Calculated properties

Compound  Space group  Case  Functional  Remark  Result  experiment
monoclinic BiAg₃S₄  C2/m  -  DFT-PBEsol  -  ΔHf -0.13 eV/atom  -
trigonal Ag₂YLiP₂  P-3m1  -  DFT-PBEsol  -  atomic volume 16.9 Å3/atom  -
Zn3SSe2  Cmc21  -  Stillinger-Weber (force field)  -  atomic volume 21.9 Å3/atom  -
tetragonal Ag₃Sc₂Ba  P4/mmm  -  PET-OMat-S (machine-learned potential)  -  atomic volume 24.2 Å3/atom  -
cubic ordered SrSe₀.₇₅S₀.₂₅  Pm-3m  -  OFR2  -  computed energy band gap 2.37 eV  -
hcp magnesium metal  P6₃/mmc  uniaxial [11-20] strain of -2.4%  AM05  -  electronic DOS in a window of about ±0.2 eV centered on the Fermi energy 0.400 states/eV per atom; average Fermi velocity 9.253 10⁵ m/s; orientationally averaged unscreened plasma frequency 7.609 eV; ρ0λ averaged over transport directions 9.676 10⁻¹⁶ Ω m²; total energy per atom referenced to zero strain 2.235 meV per atom; tension-positive uniaxial stress -1.096 GPa  -
tetragonal ZnCuY₂As₂O₂  P-4m2  +0.8% equibiaxial strain in (110)  DFT-PBEsol  -  minimum optical phonon frequency ω_min at the Γ point (imaginary modes negative) 57.62 cm^-1  -
Nb2CoSi2  Immm  -  DFT-PBEsol  -  atomic volume 13.9 Å3/atom  -
tetragonal CdBaTe₂  I-4m2  at the lattice parameters of BaCuTe₂  DFT-r2SCAN  -  electronic DOS in a window of about ±0.2 eV centered on the Fermi energy 0.120 states/eV per atom  -
Ba3NiO4  R-3c  +1.2% uniaxial strain along [11-20]  DFT-PBEsol  -  total magnetic moment per atom 0.25 μB per atom  -
orthorhombic Pt₂W  Immm  uniaxial [100] strain of -0.75%  EAM (force field)  -  total energy per atom referenced to zero strain 0.455 meV per atom; tension-positive uniaxial stress -1.222 GPa  -
Zr2NiZn  P4/mmm  -  AM05  -  electronic DOS in a window of about ±0.2 eV centered on the Fermi energy 1.020 states/eV per atom; average Fermi velocity 2.687 10⁵ m/s  -
InAlP2  P-4m2  +1% biaxial strain in the (001) plane  WC  -  atomic volume 23.3 Å3/atom  -
tetragonal AuPtCa₂  P4/mmm  -  WC  doubtful  electronic DOS in a window of about ±0.2 eV centered on the Fermi energy 0.409 states/eV per atom  -
Hf2TiRh  P4/mmm  -  DFT-r2SCAN  without LO-TO splitting  highest-frequency Γ mode without LO–TO splitting 236 cm^-1  -
chalcopyrite silver aluminium telluride  -  +1.6% equibiaxial strain in (110)  MACE-MPA-0+D3(BJ) (machine-learned potential)  -  atomic volume 30.7 Å3/atom  unstrained AgAlTe2 (I-42d): volume = 29.31 Å³/atom (diffraction)
trigonal Al₂B  P-3m1  -  PET-OMat-S (machine-learned potential)  -  atomic volume 12.8 Å3/atom  -
orthorhombic Pb₂ZnS₃  Immm  -  DFT-HSE06  -  ΔHf -0.53 eV/atom  -
monoclinic LaAcK₂O₄  P2/m  -  SOGGA  -  computed direct band gap 3.430 eV  -
AgCu2Pt  P-6m2  -  DFT-HSE06  doubtful: it includes the strain energy of another functional's geometry  ΔHf -0.05 eV/atom  -
hexagonal Co₃HoB₂  P6/mmm  uniaxial [11-20] strain of +3%  DFT-PBEsol  -  maximum atom-resolved spin moment 3.748 μ_B; tension-positive uniaxial stress 7.918 GPa  unstrained Co3HoB2 (phase not stated): ordered moment = 5.08 μB (for Ho, 4.5 K, neutron diffraction)
triclinic Nb₂CuS₅O  P1  uniaxial [010] strain of +3%  r2SCAN+rVV10  -  atomic volume 21.0 Å3/atom  -
monoclinic Ga₂TeS₄  C2/m  -  DFT (LDA)  -  ΔHf -0.54 eV/atom  -
orthorhombic MgBaTe₂  Pnma  -  PET-OMAD-S (machine-learned potential)  -  K0 30 GPa  -